Calculated properties

Q: What does r2SCAN+SOC give for a two-dimensional structure of Hf2S4Te2Zr in C2/m, No. 12 (1-layer slab) (remark: doubtful: it includes the strain energy of another functional's geometry)?
A: The energy of formation is -1.5 eV/atom.

Task: estimate the HSE06 result for HfNi6Si6 in P6/mmm, No. 191 (remark: doubtful: it includes the strain energy of another functional's geometry).
Answer: energy of formation -0.6 eV/atom

Task: estimate the rSCAN result for Mg3Pb4S3Se4 in R3m, No. 160 (remark: doubtful: it includes the strain energy of another functional's geometry).
Answer: energy of formation -1.0 eV/atom

Task: estimate the r2SCAN result for BaGa2Pt2 in P4/nmm, No. 129.
Answer: energy of formation -0.9 eV/atom

Q: What does PBEsol give for Cu2GeSe3 in Cmc21?
A: The energy of formation is -0.2 eV/atom.
When Cu2GeSe3 (Cc) is measured, the formation enthalpy is -173.9 kJ/mol (powder, 298 K, EMF with a solid Cu+ electrolyte).

Q: What does BEEF-vdW give for Ca4CoNiO6 in C2/m (remark: doubtful: it includes the strain energy of another functional's geometry)?
A: The energy of formation is -2.3 eV/atom.

Task: estimate the r2SCAN-L result for C6Lu5Sc3 in P1, No. 1 (remark: doubtful: it includes the strain energy of another functional's geometry).
Answer: energy of formation -0.5 eV/atom

Q: What does PBEsol+D3(BJ) give for AlFH5Lu in I4mm, No. 107?
A: The energy of formation is -0.8 eV/atom.

Task: estimate the r2SCAN result for a sheet of PbSnS2 in P21/c (1 layer) (remark: doubtful: it includes the strain energy of another functional's geometry).
Answer: energy of formation -0.5 eV/atom

Q: What does MACE-MPA-0 (machine-learned potential) give for C2MoSi in P-4m2, No. 115?
A: The energy of formation is 0.2 eV/atom.

Task: estimate the PBEsol result for ordered Ag2Cd0.5Hg0.5SiSeTe3 in Cm, No. 8 (remark: doubtful: it relaxed to a cell whose proportions differ from the given one's by over 8%).
Answer: energy of formation -0.1 eV/atom

Q: What does r2SCAN+D3(BJ) give for a two-dimensional structure of ordered HfSe1.2Te0.8 in Cm, No. 8 (1-layer slab)?
A: The energy of formation is -1.2 eV/atom.

Q: What does r2SCAN+rVV10 give for AlCCo2Y in Cmcm, No. 63?
A: The energy of formation is -0.4 eV/atom.

Q: What does LDA give for AlO3Si in P-31m, No. 162?
A: The energy of formation is -3.0 eV/atom.

Q: What does SevenNet-0 (machine-learned potential) give for CaInPt2 in P63/mmc, No. 194?
A: The energy of formation is -0.7 eV/atom.

Q: What does r2SCAN+D3(BJ) give for Al2Se4Te in I4/m, No. 87?
A: The energy of formation is -0.7 eV/atom.

Task: estimate the SevenNet-0 (machine-learned potential) result for ordered CsRu2As0.5P1.5 in Amm2, No. 38.
Answer: energy of formation -0.6 eV/atom

Task: estimate the r2SCAN+D3(BJ) result for AsP3 in P-1, No. 2.
Answer: energy of formation 0.0 eV/atom

Task: estimate the MS1 result for GeMoO4 in I41md, No. 109 (remark: doubtful: it includes the strain energy of another functional's geometry).
Answer: energy of formation -1.8 eV/atom

Q: What does r2SCAN give for Mo4CoGaSe5S3 in Cm?
A: The energy of formation is -0.6 eV/atom.

Task: estimate the GAM result for Ag7Al8Ni in Pm-3m, No. 221.
Answer: energy of formation 0.1 eV/atom

Q: What does HSE06 give for Nb2TiSnS4Se4 in C2/m (remark: doubtful: it includes the strain energy of another functional's geometry)?
A: The energy of formation is -0.9 eV/atom.

Q: What does PBEsol give for ordered Hf0.5Zr0.5GeO4 in P-1, No. 2?
A: The energy of formation is -2.6 eV/atom.

Q: What does MACE-MPA-0 (machine-learned potential) give for VHf2NbC4 in C2/m?
A: The energy of formation is -0.7 eV/atom.